First-principles data

Crystal  Symmetry  Case  Functional  Remark  Volume [Å³ per atom]  expt.
HgP2  Pna21  +1.5% uniaxial strain along [001]  r2SCAN+D4+SOC  -  22.6  -
Ba2Hg3Ga  Pmm2  -  PET-OMat-S (machine-learned potential)  doubtful: it relaxed to a cell whose proportions differ from the given one's by over 8%  33.3  -
lanthanum zinc titanate  R-3  -  PBEsol+U  -  11.8  La2ZnTiO6 (P21/c): volume = 12.33 Å³/atom (diffraction)
CsCl-type RhZr  -  -  SOGGA11  -  17.9  volume = 17.89 Å³/atom (diffraction)
RuPt  P4/nmm  -  r²SCAN  -  14.4  -
Ag2SiTe3  Cmc21  -  PET-OMat-S (machine-learned potential)  -  31.3  -
W3Te4  P63/m  -1.5% uniaxial strain along [1-100]  PET-OMat-S (machine-learned potential)  -  24.8  -
Mg4IrCu  I422  at 2.5 GPa  r²SCAN  -  17.4  -
Ni5SiP  P4/mmm  -  PET-OMat-S (machine-learned potential)  -  11.2  -
Pd8Ag  I4/mmm  -  BEEF-vdW  -  16.0  -
Ag2GaAlO4  Pmma  -  BLYP+D3  -  12.0  -
CaScCu2Si2  P-3m1  -  r2SCAN-L  -  17.6  -
HgZn2Te3  Imm2  -  r²SCAN  -  30.7  -
scandium orthoaluminate  R32  -  PET-OMAD-S (machine-learned potential)  -  10.0  ScAlO3 (Pnma): volume = 9.30 Å³/atom (293 K, diffraction)
Bi7Sb  R3m  -  DFT-LDA  -  33.6  -
BiGaF6  R-3  +0.5% biaxial strain in the (11-20) plane  GGA-PBEsol  -  15.4  -